DFT results

formula, symmetry, case, expt., functional, remark, IP [eV]
monoclinic BiSb3Te6, "Pm, no. 6", "two-dimensional (2D) nanosheet, 2-layer", -, HSE06, -, 4.91
trigonal MgHgZn2S4 (11-20), "P3m1, no. 156", 5.9 Å thick layer, -, HSE06@PBE, -, 6.79
orthorhombic GeS, Pnma, "sheet, 4 layers", "GeS (orthorhombic layered, Pnma): ionisation energy = 5.74 eV (XPS)", rev-vdW-DF2, -, 5.10
hexagonal ScZn2Te3H (11-20), "P-6m2, no. 187", 3.9 Å thick layer, -, PBEsol, -, 5.58
wolframite indium tantalate (010), "P2/c, no. 13", 5.8 Å thick layer, -, r2SCAN, -, 7.46
rhombohedral In2SeS, "R3m, no. 160", "two-dimensional (2D) nanosheet, number of layers: 1", -, HSE06@PBE, doubtful, 6.57
ZrCoBi, F-43m, "(110) surface, 8.8 Å film", -, r2SCAN, -, 4.09
tetragonal Cs2TiBrICl4 (100), "I4mm, no. 107", 3.7 Å thick layer, -, r2SCAN, -, 6.43
HAlO2, Cmc21, "sheet, 2 layers", -, PBE+D3(BJ), -, 5.72
trigonal HfSSe, "P3m1, no. 156", "two-dimensional (2D) nanosheet, 3-layer", -, PBE, doubtful, 5.99
Sn2Ge3S7Se3, -, two-dimensional (2D) nanosheet, -, HSE03, doubtful, 6.40
magnesium iodide, -, two-dimensional (2D) nanosheet, -, r2SCAN, -, 6.78
orthorhombic indium(I) iodide, "Cmcm, no. 63", "two-dimensional (2D) nanosheet, number of layers: 1", -, rev-vdW-DF2, -, 5.04
Bi5SbSe9, -, two-dimensional (2D) nanosheet, -, r2SCAN, doubtful, 5.95
zincblende aluminum phosphide (110), "F-43m, no. 216", 9.6 Å thick layer, -, HSE06, -, 6.21
wurtzite gallium nitride (10-10), "P63mc, no. 186", 11.0 Å thick layer, GaN (P63mc): ionisation energy = 7.5 eV (p-type; sum of electron affinity and band gap), optB86b-vdW, -, 5.87